Simulation summary

PdNiGe2 (Pmc21), on the lattice of CoNiGe2
functional: DFT (r2SCAN)
electrical resistivity at 300 K: 10.7 μΩ-cm

V2Sn (I4/mmm)
functional: PET-OMat-S (machine-learned potential)
remark: without LO-TO splitting
highest optical phonon frequency at Γ: 275 cm-1

cubic NbSnK$_{2}$O$_{6}$ (#225)
functional: DFT (r2SCAN)
ΔE$_{f}$: -2.19 eV per atom

ZnIn4P4S (R3m)
functional: vdW-DF2
average volume per atom: 27.3 Å3/atom

monoclinic ordered In$_{0.5}$Al$_{0.5}$S (#12)
functional: TPSS
calculated band gap E$_{g}$: 0.00 eV

cubic FeSi$_{2}$ (iron disilicide) (#225), (001) biaxial strain, ε = +3.6%
functional: hybrid DFT (HSE06)
remark: without LO-TO splitting
highest optical phonon frequency at Γ: 345 cm-1

tetragonal GaHf$_{2}$ (#139)
functional: hybrid DFT (HSE06)
remark: doubtful: it includes the strain energy of another functional's geometry
ΔE$_{f}$: -0.37 eV per atom

BaMgAg2In2 (P-3m1)
functional: HISS
calculated band gap E$_{g}$: 0.00 eV

Na2TiTeO6 (R3), -1.6% biaxial strain in the (0001) plane
functional: MGGAC
calculated band gap E$_{g}$: 3.82 eV

orthorhombic AuK$_{2}$Br$_{2}$Cl$_{2}$ (#65), under biaxial strain of -1.5% in the (001) plane, other dimensions fixed
functional: hybrid DFT (HSE06)
calculated band gap E$_{g}$: 0.00 eV

trigonal Al$_{2}$GaN$_{3}$ (#157)
functional: DFT-PBEsol
ΔE$_{f}$: -1.17 eV per atom

Al2B2AsP3 (Pm)
functional: r2SCAN+SOC
average volume per atom: 16.3 Å3/atom

Ge3SeTe2 (P3m1), +1.2% biaxial strain in the (0001) plane
functional: DFT-PBEsol
lowest ω$_{opt}$(Γ) (< 0 if imaginary): 51.58 cm-1

tetragonal ZnMg$_{2}$O$_{3}$ (#139), uniaxially strained by +0.8% along [001]
functional: rigid-ion Morse (force field)
average volume per atom: 9.4 Å3/atom

tetragonal Al$_{2}$NiRh (#123)
functional: SevenNet-l3i5 (machine-learned potential)
Hill shear modulus: 44.45 GPa
Young's modulus E in the Hill approximation: 123.1 GPa
C$_{11}$: 227.4 GPa
C$_{12}$: 171.0 GPa
C$_{13}$: 157.4 GPa
C$_{33}$: 189.2 GPa

α-PbO2-type germanium dioxide (#60)
functional: DFT (r2SCAN)
lowest ω$_{opt}$(Γ) (< 0 if imaginary): 199.2 cm-1
⟨ε$_{∞}$⟩: 4.105
isotropically averaged refractive index n(λ → ∞): 2.026
observed: GeO2 (P42/mnm): electronic permittivity = 4.4 (along c); GeO2 (phase not stated): refractive index = 1.708 (at 589 nm, 4-coordinate polymorph)

trigonal Ir$_{4}$Cu$_{3}$Ge$_{2}$ (#164), lattice parameters set to Cu$_{3}$Co$_{4}$Ge$_{2}$ values
functional: DFT (r2SCAN)
lowest ω$_{opt}$(Γ) (< 0 if imaginary): 102.8 cm-1

rock-salt SrO (Fm-3m)
functional: hybrid DFT (HSE06)
calculated band gap E$_{g}$: 4.76 eV
observed: band gap = 6.0 eV (NaCl type, approximate)

rhombohedral InScSSe (#160)
functional: optB88-vdW
ΔE$_{f}$: -1.48 eV per atom

hexagonal ZnCaGe (#186), external pressure of 0.5 GPa
functional: DFT-PBEsol
average volume per atom: 19.9 Å3/atom

trigonal ordered Ga$_{0.75}$Al$_{0.25}$P$_{0.5}$Sb$_{0.5}$ (#156), uniaxially strained by -2% along [11$\bar{2}$0]
functional: DFT (r2SCAN)
average DOS within approximately ±0.2 eV of the Fermi level: 0.020 states/eV per atom
strain energy: 3.301 meV atom⁻¹
uniaxial normal stress (compression negative): -2.204 GPa

delafossite cuprous ferrite (#166)
functional: BEEF-vdW
calculated band gap E$_{g}$: 0.00 eV
observed: band gap = 1.5 eV (p-type)

cubic ZnO (zinc oxide) (#216), uniaxially strained by +1.5% along [001]
functional: DFT-PBEsol
remark: without LO-TO splitting
highest optical phonon frequency at Γ: 393 cm-1
observed: ZnO (P63mc): highest zone-centre phonon = 552 cm⁻¹ (the silent B1 mode, at 10 K, by inelastic neutron scattering, on a single crystal)

NaCl-type indium phosphide, uniaxially strained by -2.25% along [111]
functional: optB86b-vdW
remark: without LO-TO splitting
highest optical phonon frequency at Γ: 169 cm-1
observed: unstrained InP (zincblende, F-43m): highest zone-centre phonon = 308.2 cm⁻¹ (4.2 K, quoted from earlier work)